Computed values

Compound & Space group & Functional & Enthalpy of formation [eV per atom] & lab value \\
\hline
LuAlO3 & Pnma, No. 62 & r²SCAN & -3.61 & - \\
CdTl8 & I4/mmm, No. 139 & r²SCAN & 0.03 & - \\
Sr2PtAs2 & C2/m & r²SCAN & -1.17 & - \\
CaCN2 & R-3m & HSE & -0.90 & formation enthalpy = -351 kJ/mol (powder, 298 K, quoted from Barin's thermochemical tables) \\